Task: estimate the r²SCAN+rVV10 result for SrNiPdBi2 (space group P2_1/m, monoclinic).
Answer: density 9.46 g/cm³, cohesive energy 3.75 eV/atom and states at Fermi level 0.46 per eV per atom

Task: estimate the HSE result for Ra2DyNbO6 (space group Fm-3m, cubic) (remark: 4f levels left out).
Answer: calculated least direct gap 4.49 eV

Task: estimate the HSE result for HfSnO4 (space group P2/c, monoclinic).
Answer: calculated least direct gap 5.31 eV, density 8.29 g/cm³ and energy above competing phases 28 meV/atom

Q: What does HSE give for Co2Se2ICl (space group Pmm2, orthorhombic)?
A: The calculated least direct gap is 0.49 eV.

Q: What does HSE give for LaLuO3 (space group Pnma, orthorhombic)?
A: The lattice thermal conductivity in its best direction at 300 K by the Boltzmann equation in HSE06 is 2.43 W/(m K).

Q: What does r²SCAN+rVV10 give for ordered ZnSe0.75S0.25 (space group R3m, rhombohedral)?
A: The lattice thermal conductivity along a at 300 K by the Boltzmann equation in r2SCAN is 16.67 W/(m K), the lattice thermal conductivity along b at 300 K by the Boltzmann equation in r2SCAN is 16.67 W/(m K), the lattice thermal conductivity along c at 300 K by the Boltzmann equation in r2SCAN is 14.90 W/(m K), the free path beyond which half of the heat is carried at 300 K by the Boltzmann equation in r2SCAN is 237.8 nm, the mean lattice thermal conductivity with one isotope of each element at 300 K by the Boltzmann equation in r2SCAN is 16.75 W/(m K) and the share of the heat-carrying phonons' scattering that is by four-phonon collisions at 300 K by the Boltzmann equation in r2SCAN is 17.4 %.

Q: What does r²SCAN+rVV10 give for ordered Mg0.75Zn0.25Te (space group P-43m, cubic)?
A: The density is 4.20 g/cm³, the energy above competing phases is 15 meV/atom and the cohesive energy is 3.03 eV/atom.

Q: What does Meep, on r²SCAN give for Fe2NiB (space group Pnma)?
A: The wire-grid extinction ratio at 193 nm is 17.9 dB and the wire-grid transmittance at 193 nm is 28 %.

Task: estimate the HSE result for Zn2PbGeAs4 (space group I-4, tetragonal).
Answer: calculated least direct gap 0.31 eV

Q: What does HSE06+D3 give for PbGeO3 (space group R-3, rhombohedral)?
A: The formation energy is -1.54 eV/atom.

Q: What does G₀W₀@r²SCAN give for ZrRhCu2 (space group Pmmn) (start: r²SCAN)?
A: The lifetime of electrons at 2 eV by G0W0 is 10.64 fs, the inelastic mean free path of electrons at 2 eV by G0W0 is 2.6 nm, the lifetime of holes at 2 eV by G0W0 is 9.5 fs, the inelastic mean free path of holes at 2 eV by G0W0 is 1.5 nm and the inelastic mean free path of electrons at 5 eV by G0W0 is 0.9 nm.

Task: estimate the r²SCAN+rVV10 result for a (331)-oriented fluorite-type BaCl2 surface.
Answer: surface energy 0.36 J/m2

Q: What does r²SCAN give for a (511)-oriented GaMo4Te4Se4 surface (space group F-43m, cubic)?
A: The surface energy is 0.46 J/m2.

Q: What does AMSET in r²SCAN with spin-orbit coupling give for ordered Cd0.25Zn0.75S (space group P-43m, cubic) (temperature: 300, carriers: holes, doping: 19)?
A: The mobility of holes at 300 K by AMSET is 20 cm²/(V s), the Seebeck coefficient with 10¹⁹ holes per cm³ at 300 K by AMSET is 396 μV/K and the peak power factor with holes at 300 K by AMSET is 30.0 μW/(cm K²).

Measurements on AgGaS2 (I-42d) find a thermal conductivity of 1.5 W/(m K) (in the basal plane, 300 K).
Q: What does GGA-PBEsol give for chalcopyrite AgGaS2 (temperature: 300)?
A: The lattice thermal conductivity in its best direction at 300 K by the Boltzmann equation in PBEsol is 1.42 W/(m K), the mean lattice thermal conductivity with one isotope of each element at 300 K by the Boltzmann equation in PBEsol is 1.37 W/(m K), the share of the heat-carrying phonons' scattering that is by four-phonon collisions at 300 K by the Boltzmann equation in PBEsol is 32.4 %, the free path beyond which half of the heat is carried at 300 K by the Boltzmann equation in PBEsol is 17.2 nm, the lattice thermal conductivity along a at 300 K by the Boltzmann equation in PBEsol is 1.42 W/(m K) and the lattice thermal conductivity along b at 300 K by the Boltzmann equation in PBEsol is 1.42 W/(m K).

Measurements on BaTi2O5 (C2) find a band gap of 3.4 eV (single crystal, optical absorption edge).
Q: What does HSE give for BaTi2O5 (space group C2, monoclinic)?
A: The calculated band gap is 3.68 eV.

Task: estimate the r²SCAN result for Sr2ZnSi3 (space group Imm2, orthorhombic).
Answer: volume 22.9 Å³/atom

Task: estimate the r²SCAN, with independent particles result for ZrNi4Ge2 (space group P4_2/mnm, tetragonal).
Answer: film's extinction coefficient k at 365 nm 2.13 and film's refractive index n at 365 nm 2.25

Task: estimate the r²SCAN result for Li2CdSn (space group Fm-3m).
Answer: net magnetic moment 0.00 μB/atom

Q: What does r²SCAN give for a (30-1)-oriented Cr3Rh7 surface (space group C2/m, monoclinic)?
A: The work function is 4.71 eV.

Task: estimate the r²SCAN+U with the gap of HSE06, with independent particles result for CuV2O6 (space group P-1, triclinic).
Answer: film's extinction coefficient k at 193 nm 1.21 and film's refractive index n at 193 nm 2.42

Task: estimate the r²SCAN result for HgZnTeS (space group R3m, rhombohedral).
Answer: net magnetic moment 0.00 μB/atom

Task: estimate the a photodiode's simulation (drift-diffusion, with HSE06's gap and carriers and r²SCAN+rVV10's spectrum) result for GeSiSe3 (space group C2/m, monoclinic) (remark: for evenly absorbed light, since the calculation absorbs none).
Answer: photodiode bandwidth 8.50 GHz and saturation current density 2438.1 A/cm²

Task: estimate the r²SCAN result for the (001) surface of Hf4TiN4 (space group I4/m).
Answer: surface energy 1.64 J/m2

Task: estimate the r²SCAN result for BaPt3Si (space group P4mm, tetragonal).
Answer: density 12.63 g/cm³, energy above competing phases 21 meV/atom, cohesive energy 5.65 eV/atom and states at Fermi level 0.19 per eV per atom

Task: estimate the derived from AMSET without the carriers' screening of phonons (r²SCAN's bands fitted to HSE06's, with spin-orbit coupling), and from the phonons' Boltzmann equation (r²SCAN+rVV10) result for Ag2InGaS4 (space group I-4, tetragonal).
Answer: peak figure of merit with holes at 600 K for the lattice scaled from 300 K 0.9

Q: What does G0W0 with spin-orbit coupling give for PbZrO4 (space group P2/c)?
A: The calculated band gap is 3.45 eV.

Task: estimate the r²SCAN+rVV10 result for a (110)-oriented SrCu2Sb2 surface (space group P4/nmm, tetragonal).
Answer: surface energy 0.81 J/m2

When In0.5Al0.5P (alloy, F-43m) is measured, the smallest direct gap is 2.61 eV (film, 6e+17 carriers per cm³, p-type cladding layer in laser structure, photoreflectance).
Q: What does an optimally tuned hybrid with spin-orbit coupling give for ordered In0.5Al0.5P (space group P-4m2, tetragonal)?
A: The calculated band gap is 2.38 eV.

Q: What does r²SCAN+rVV10 give for Ag2TeSe2 (space group Cmc2_1, orthorhombic)?
A: The shear modulus is 8 GPa and the Young's modulus is 22 GPa.

Q: What does strained cells' levels (r²SCAN, without spin-orbit coupling) give for ZnBeO2 (space group I-42d, tetragonal) (temperature: 300, bands: hse06, carriers: electrons, doping: 18)?
A: The electrons' deformation potential is 4.6 eV.

Task: estimate the HSE result for CuAlSeS (space group I2_12_12_1, orthorhombic).
Answer: calculated least direct gap 2.67 eV and calculated band gap with spin-orbit coupling 2.65 eV